DFT results

formula  space group  case  theory  remark  theoretical bandgap [eV]  experiment
cubic lanthanum scandium nitride La3ScN  Pm-3m  -  DFT (PBEsol)  -  0.00  -
TaWTe3S  -  isolated sheet  DFT (r2SCAN)  -  0.00  -
trigonal manganese zinc oxide MnZnO2  P3m1  +1.6% strain applied along the [1-100] axis  TPSS  not the ground state  0.00  -
tetragonal hafnium oxide  P42/nmc  -  GW (G0W0@PBE)  -  6.35  HfO2 (phase not stated): band gap 5.8 eV (approximate value)
orthorhombic zirconium niobium silicide ZrNbSi2  Pmmm  -  DFT (PBEsol)  -  0.00  -
monoclinic HfSnGe3SiN8  Pm  -  HSE06@PBE  -  2.62  -
orthorhombic GeSnO4  Cmmm  -  HSE03  -  2.15  -
cubic Ga4PAs3  P-43m  fixed In4PAs3 cell  DFT (r2SCAN)  -  0.00  Ga4PAs3 (alloy, F-43m): band gap 1.72 eV (film, photoluminescence)
orthorhombic GeSi7  Amm2  at p = 1.5 GPa  HSE06@PBE  -  1.03  -
orthorhombic barium tantalum oxide Ba2Ta2O7  Imma  biaxially strained by +2.25% in the (010) plane  HSE06@PBE  -  4.78  -
A15 Nb3Ge  Pm-3n  +2% biaxial strain in the (110) plane  DFT (LDA)  -  0.00  unstrained Nb3Ge (Pm-3n): band gap 0 eV (a metal, no gap)
hexagonal cadmium sulfide  P63mc  biaxially strained by +1.5% in the (10-10) plane  HSE06@PBE  -  1.94  unstrained CdS (phase not stated): band gap 2.4 eV (bulk crystal)